DFT results

Crystal  Space group  Case  Method  Remark  Result  expt.
MgIrGe  P-62m  (10-10) surface, 11.4 Å film  r2SCAN  -  electron work function 4.13 eV  -
V4AlSe8  F-43m  Mo_V, 1 in 8  r2SCAN  doubtful: the cells may be in different spin or electronic states, so their differences needn't come from the stated change  lattice parameter a 10.29 angstrom; ΔV/V (per-atom volumes) 2.438 %  -
Ba8AuN2  C2/m  -  HSEsol  -  bulk modulus B0 8 GPa  -
HfZr2Ga2  P4/mbm  Sn_Ga, 1 in 12  HSE12s  -  density of states within about 0.4 eV of the Fermi energy 0.832 states/eV per atom  -
Ta4Ru3Al(110)  P4/mmm  6.3 Å film  PBEsol  -  electron work function 4.49 eV  -
MnPd2Ga  -  (100) surface slab, about 8 Å thick ({110} on the underlying tetragonal axes), with Cd for the outermost Ga  PBEsol  -  largest single-site spin moment (m_max) 4.088 μB  -
cubic Laves phase NbCr2  -  Zr_Cr, 1 in 16  r2SCAN  -  substitution energy 1.13 eV  -
Nb3Se4  P63/m  -  PBEsol  -  lattice parameter a 9.993 angstrom; c-axis length 3.427 angstrom  a = 10.007, c = 3.467 Å (diffraction)
Cd5ZnS4Se2  Pmm2  Hg_Cd (next to 2 S and 2 Se), 1 in 20  r2SCAN  -  substitution energy 1.12 eV  -
CdGa4Bi4S  R3m  -  PBEsol  -  elastic stiffness coefficient c44 18.46 GPa; νH 0.285; longitudinal acoustic velocity (polycrystalline average) 3.250 km/s; transverse sound velocity vt of the polycrystalline aggregate 1.781 km/s; ΘD (elastic) 189.6 K  -
SrZrGeO5  C2/c  Ta_Zr, 1 in 4  MACE-MPA-0 (machine-learned potential)  -  substitution energy 1.09 eV  -
Y5Ru4Ni(101)  P4/mmm  13.2 Å film  MVS  -  electron work function 3.16 eV  -
SrIr2In2(100)  I4/mmm  6.7 Å film  PBEsol  -  electron work function 4.14 eV  -
TiNb2Si6(001)  C222  6.6 Å film  r2SCAN  -  surface formation energy 2.35 J/m2  -
ordered Mg0.2Hg0.8Te  Cm  Ga_Hg (site 3 of 4), 1 in 12  r2SCAN+SOC  doubtful: it includes the strain energy of another functional's geometry  substitution energy 0.17 eV  -
CaIr2SiGe  P4/nmm  -  PBEsol  -  elastic stiffness coefficient c33 219.5 GPa; elastic stiffness coefficient c44 45.91 GPa; νH 0.367; longitudinal acoustic velocity (polycrystalline average) 4.663 km/s; transverse sound velocity vt of the polycrystalline aggregate 2.136 km/s; ΘD (elastic) 278.4 K  -